Al2 Au1 Li1 (Fm-3m, No. 225) by r2SCAN meta-GGA => rigidity modulus 30 GPa, elastic modulus 82 GPa
Fe1 Ge1 H1 O4 (Pmn2<sub>1</sub>, No. 31) by r²SCAN+U => rigidity modulus 115 GPa, elastic modulus 285 GPa
AlO(OH) (Pmn21) by DFT (PBE) => rigidity modulus 130 GPa, elastic modulus 302 GPa [lab value: shear modulus 145.2 GPa (single crystal, Brillouin scattering)]
B4 Fe1 Ni3 Tm1 (Pmm2, No. 25) by DFT (PBE) => rigidity modulus 96 GPa, elastic modulus 251 GPa
H1 Ir1 La1 P1 (P4/nmm, No. 129) by r2SCAN meta-GGA => rigidity modulus 75 GPa, elastic modulus 185 GPa
Lu1 Ni3 S4 (Pm-3n, No. 223), spin-restricted by r2SCAN meta-GGA => rigidity modulus 44.1 GPa, elastic modulus 118 GPa
layered perovskite RbLaTa<sub>2</sub>O<sub>7</sub> by r²SCAN+rVV10 => rigidity modulus 36 GPa, elastic modulus 94 GPa
ScTi2B6 (P6/mmm) by DFT (PBE) => rigidity modulus 241 GPa, elastic modulus 536 GPa
O9 Pb3 Ti2 Zr1 (Pmm2, No. 25) by r2SCAN meta-GGA => rigidity modulus 44 GPa, elastic modulus 113 GPa
Au3 Rb1 Se2 (P-3m1, No. 164) by r²SCAN+rVV10 => rigidity modulus 9 GPa, elastic modulus 23 GPa
ScCo2C2 (P-3m1) by r2SCAN meta-GGA => rigidity modulus 117 GPa, elastic modulus 300 GPa
D022-Mn<sub>3</sub>Ga (I4/mmm, No. 139) by r2SCAN meta-GGA => rigidity modulus 71 GPa, elastic modulus 172 GPa
La1 Pt1 Si2 (Cmcm, No. 63) by r2SCAN meta-GGA => rigidity modulus 65 GPa, elastic modulus 166 GPa
Ba1 Ga1 Sn1 (P3m1, No. 156) by r2SCAN meta-GGA => rigidity modulus 30 GPa, elastic modulus 73 GPa
B2 Ba1 Eu2 O6 (Cm, No. 8) by r2SCAN meta-GGA => rigidity modulus 34 GPa, elastic modulus 91 GPa
Cs1 S3 Ta1 (P6<sub>3</sub>/mmc, No. 194) by r²SCAN+rVV10 => rigidity modulus 14 GPa, elastic modulus 36 GPa
Ir3 Mg1 Pt2 Zn4 (P4/mmm, No. 123) by r2SCAN meta-GGA => rigidity modulus 71 GPa, elastic modulus 189 GPa
B6 Mo1 Os1 V1 (P3m1, No. 156), spin-restricted by r2SCAN meta-GGA => rigidity modulus 242 GPa, elastic modulus 577 GPa
Al1 B6 Ta1 Zr1 (P-6m2, No. 187) by r2SCAN meta-GGA => rigidity modulus 197 GPa, elastic modulus 470 GPa
Eu1 Ga1 Si1 (P-6m2, No. 187) by r2SCAN meta-GGA => rigidity modulus 52.7 GPa, elastic modulus 124 GPa
O6 Te1 Tm2 (P321, No. 150) by r²SCAN+rVV10 => rigidity modulus 55 GPa, elastic modulus 147 GPa
Ca1 Cu2 Si2 (I4/mmm, No. 139), spin-restricted by r2SCAN meta-GGA => rigidity modulus 61 GPa, elastic modulus 152 GPa
Ag3O4 (Fm-3m) by DFT (PBE) => rigidity modulus 18 GPa, elastic modulus 50 GPa
Be6 Er2 O9 (C2, No. 5) by DFT (PBE) => rigidity modulus 83 GPa, elastic modulus 209 GPa
NbTcN (P4/nmm), no spin by r2SCAN meta-GGA => rigidity modulus 166 GPa, elastic modulus 424 GPa
orthorhombic CuGeO<sub>3</sub> by r²SCAN+rVV10 => rigidity modulus 33.6 GPa, elastic modulus 85.8 GPa
TlPbSbO3 (P-1) by r²SCAN+rVV10 => rigidity modulus 18 GPa, elastic modulus 45 GPa
ordered Ta<sub>0.25</sub>Nb<sub>0.75</sub> (Fm-3m, No. 225) by DFT (PBE) => rigidity modulus 40 GPa, elastic modulus 110 GPa
NaMgSb (P4/nmm) by r2SCAN meta-GGA => rigidity modulus 18 GPa, elastic modulus 45 GPa
Be3 Mo1 N3 (P6<sub>3</sub>/mmc, No. 194) by r2SCAN meta-GGA => rigidity modulus 192 GPa, elastic modulus 464 GPa
D023 MgAg<sub>3</sub> (I4/mmm, No. 139) by r2SCAN meta-GGA => rigidity modulus 33 GPa, elastic modulus 89 GPa
half-Heusler LuPdSb by r2SCAN meta-GGA => rigidity modulus 50 GPa, elastic modulus 128 GPa